Calculated properties

We ran r2SCAN meta-GGA on KNi2As (potassium nickel arsenide) (P63/mmc) and found that its atomic volume is 20.4 A^3/atom.
When LaAcPt2Si2 (lanthanum actinium platinum silicide) (P-6m2) is calculated with DFT (PBEsol), the atomic volume is 22.5 A^3/atom.
When BaCa3Zr4O12 (R-3) is calculated with r2SCAN meta-GGA, the atomic volume is 13.5 A^3/atom.
We ran r2SCAN+rVV10 on CdGaAlTe4 (cadmium gallium aluminum telluride) (I-4) and found that its atomic volume is 32.1 A^3/atom.
When K2VO5B (Pm) is calculated with r2SCAN meta-GGA, the atomic volume is 13.4 A^3/atom.
We ran r2SCAN meta-GGA on Mg3VPt4 intermetallic (I4/mmm) and found that its atomic volume is 15.4 A^3/atom.
We ran r2SCAN meta-GGA on SrPtC3 (strontium platinum carbide) (P6/mmm) and found that its atomic volume is 15.1 A^3/atom.
When LiMg2Pt2 intermetallic (Immm) is calculated with DFT (PBEsol), the atomic volume is 16.5 A^3/atom.
When Pr2ONI (I-4m2) is calculated with r2SCAN meta-GGA, the atomic volume is 24.4 A^3/atom.
We ran r2SCAN meta-GGA on Hg2SnF4 (mercury tin fluoride) (I4/mmm) and found that its atomic volume is 23.3 A^3/atom.
We ran r2SCAN meta-GGA on K2ZnTe2 (Ibam) and found that its atomic volume is 35.7 A^3/atom.
When LaBiNb2O8 (lanthanum bismuth niobium oxide) (C2) is calculated with r2SCAN+rVV10, the atomic volume is 13.4 A^3/atom.
When KNaLi2S2O8 (P-3m1) is calculated with r2SCAN+rVV10, the atomic volume is 13.5 A^3/atom.
When Nd3SrON3 (P4/mmm) is calculated with r2SCAN meta-GGA, the atomic volume is 17.2 A^3/atom.
When In2NbMoS4 (P-6m2) is calculated with rev-vdW-DF2, the atomic volume is 21.0 A^3/atom.
We ran DFT (PBE) on LaNi2 intermetallic (I4/mmm) and found that its atomic volume is 18.8 A^3/atom. Experimentally, LaNi2 (Fd-3m) has a volume of 16.29 Å³/atom (diffraction).
When Bi4OI (P-3m1) is calculated with r2SCAN+rVV10, the atomic volume is 31.4 A^3/atom.
We ran r2SCAN+rVV10 on RbYHgS3 (rubidium yttrium mercury sulfide) (P21/m) and found that its atomic volume is 27.9 A^3/atom.
We ran r2SCAN meta-GGA on CaMgAs (calcium magnesium arsenide) (P4/nmm) and found that its atomic volume is 23.0 A^3/atom.
We ran r2SCAN meta-GGA on chalcopyrite CuGaSe2 (I-42d) and found that its atomic volume is 21.8 A^3/atom. In the lab, it shows a volume of 21.76 Å³/atom (293 K, diffraction).
When CaBeBr4 (calcium beryllium bromide) (Cmcm) is calculated with rev-vdW-DF2, the atomic volume is 28.8 A^3/atom.
We ran r2SCAN+rVV10 on CuSrSeF (P4/nmm) and found that its atomic volume is 17.8 A^3/atom. In the lab, CuSrSeF (P4/nmm) shows a volume of 18.25 Å³/atom (diffraction).
We ran r2SCAN meta-GGA on ZrAuIn2 intermetallic (P4/mmm) and found that its atomic volume is 20.6 A^3/atom.
We ran r2SCAN+rVV10 on ZrRu2Zn intermetallic (Fm-3m) and found that its atomic volume is 15.1 A^3/atom.